We ran PET-OMat-S (machine-learned potential) on half-Heusler NiTiSi (at 15 GPa) and found that its mean atomic volume is 13 Å³/atom. In experiments on NiTiSi (Pnma) at ambient pressure, the volume is 13.19 Å³/atom (diffraction).
When ZnGeN2 [R-3m, No. 166] is calculated with PET-MAD-S 1.6+D3(BJ) (machine-learned potential), the mean atomic volume is 9 Å³/atom. Experimentally, ZnGeN2 (Pna21) has a volume of 11.40 Å³/atom (diffraction).